At the PBEsol level, orthorhombic BeHg3SeTe3 (Amm2) shows a cell volume per atom of 30 Å³ per atom.

At the PBEsol level, VMo2NbO8 (P2/m) shows an E_form of -2.2 eV per atom.

At the r²SCAN level, AuCu3Sn4 (P-3m1) shows a cell volume per atom of 20 Å³ per atom.

According to SevenNet-l3i5 (machine-learned potential), monoclinic C2Hf3Zr (Pm) (+2% strain applied along the [010] axis) has a cell volume per atom of 17 Å³ per atom.

At the r²SCAN level, beta-lithium orthotantalate shows a calculated electronic band gap of 5.1 eV. Experiment gives Li3TaO4 (C2/c) a smallest direct gap of 4.85 eV (diffuse reflectance).

According to optB88-vdW, tetragonal Ga2LiSc2 (P4/mbm) (remark: doubtful: it includes the strain energy of another functional's geometry) has an E_form of -0.5 eV per atom.

According to PBEsol, monoclinic Co2Pt (C2/m) (ferromagnetically ordered) has a cell volume per atom of 12 Å³ per atom.

At the LDA level, trigonal S7Ta2TeW2 (P3m1) shows a N(E) within ~0.4 eV of EF of 0.416 states/eV per atom.

According to PBEsol, U2CoS5 (C2/c) (+3% biaxial strain in the (001) plane) has a net magnetic moment μ of 0.6 μ_B/atom.

At the r²SCAN level, FePbGe (Ima2) shows a cell volume per atom of 19 Å³ per atom.

According to PBEsol, In3Al4AsP6 (R3m) has an E_form of -0.4 eV per atom.

According to r²SCAN, monoclinic Bi6Ce2LaSn3 (C2/m) (+1% strain applied along the [010] axis) has a cell volume per atom of 29 Å³ per atom.

According to PET-OMAD-S (machine-learned potential), tetragonal Pt4RhSc5 (P4/mmm) has an incompressibility of 138 GPa.

At the HSE06 level, zircon-type scandium phosphate (+2.4% strain applied along the [100] axis) shows a calculated electronic band gap of 6.6 eV. When unstrained ScPO4 (I41/amd) is measured, the optical gap is 7.5 eV (powder, exciton peak in VUV luminescence excitation spectrum).

At the LDA level, hexagonal V (vanadium) (P63/mmc) shows a N(E) within ~0.2 eV of EF of 1.614 states/eV per atom and an average band velocity magnitude at EF of 2.549 10⁵ m/s.

According to r²SCANh, orthorhombic Bi2Cs2Ni (Cmcm) (lattice fixed to that of Cs2PdBi2) has a calculated minimum direct band gap of 1.302 eV.

At the HSE06+D3 level, rhombohedral AsCl3 (arsenic trichloride) (R-3) (at 6 GPa) shows a calculated electronic band gap of 4.2 eV.

According to PET-MAD-S 1.6 (machine-learned potential), rhombohedral Al5AsN3P (R3m) has an incompressibility of 130 GPa.

At the PBEsol level, orthorhombic beryllium silicon nitride shows a calculated minimum direct band gap of 5.106 eV.

According to WC, trigonal Be4CdSe5 (P3m1) has a calculated electronic band gap of 0.8 eV.

According to r²SCAN, tetragonal Ga2Te5 (digallium pentatelluride) (I4/m) (+2% strain applied along the [100] axis) has a calculated electronic band gap of 1.3 eV. As measured, Ga2Te5 (I4/m) has a smallest direct gap of 1.36 eV (film, optical absorption corrected for scattering).

At the r²SCAN level, CePtSi (I41md) (at 1.5 GPa) shows a calculated electronic band gap of 0.0 eV. In the lab, CePtSi (I41md) at ambient pressure shows a band gap of 0 eV (a metal, no gap).

According to HSE06, tetragonal Br2Cl4Cs2S (I4/mmm) has a cell volume per atom of 33 Å³ per atom.

At the GW (G0W0 from r²SCAN) level, tetragonal Al4GaN5 (I-4) (+2% strain applied along the [110] axis) shows a calculated electronic band gap of 4.7 eV.

At the PBEsol level, orthorhombic In3Sc5 (Cmmm) shows a frequency of the lowest Γ-point optical mode (negative values denote imaginary frequencies) of 26.66 1/cm.

At the MS-PBEl level, trigonal AgO2Sc (P3m1) shows a cell volume per atom of 14 Å³ per atom.

According to HSE06, tetragonal Ni2PdPt2Ru (P4/mmm) has a net magnetic moment μ of 0.6 μ_B/atom.

At the optB88-vdW level, W2Mo2NbCrC6 (Cm) shows a N(E) within ~0.4 eV of EF of 0.358 states/eV per atom.

At the r²SCAN level, trigonal Al5As4InP2 (P3m1) (under biaxial strain of -1% in the (0001) plane) shows a strong optical absorption onset E_onset at 10 μm⁻¹ of 3.038 eV, an optical reflectance for 589 nm light of 28.02 %, an index of refraction n for 589 nm light of 3.248, an optical extinction coefficient at a wavelength of 589 nm of 0.077, an index of refraction n for 193 nm light of 1.535 and an optical extinction coefficient at a wavelength of 193 nm of 2.831.

At the PBEsol level, trigonal Al2As3Ga2P (P3m1) (-1% strain applied along the [0001] axis) shows a cell volume per atom of 22 Å³ per atom.

At the HSE06 level, Y2ZnHfO6 (C2/m) shows an average electron effective mass of 0.54 mₑ.

At the WC level, orthorhombic Hf3Ti3V2 (Immm) (at 8 GPa) shows a N(E) within ~0.2 eV of EF of 1.715 states/eV per atom.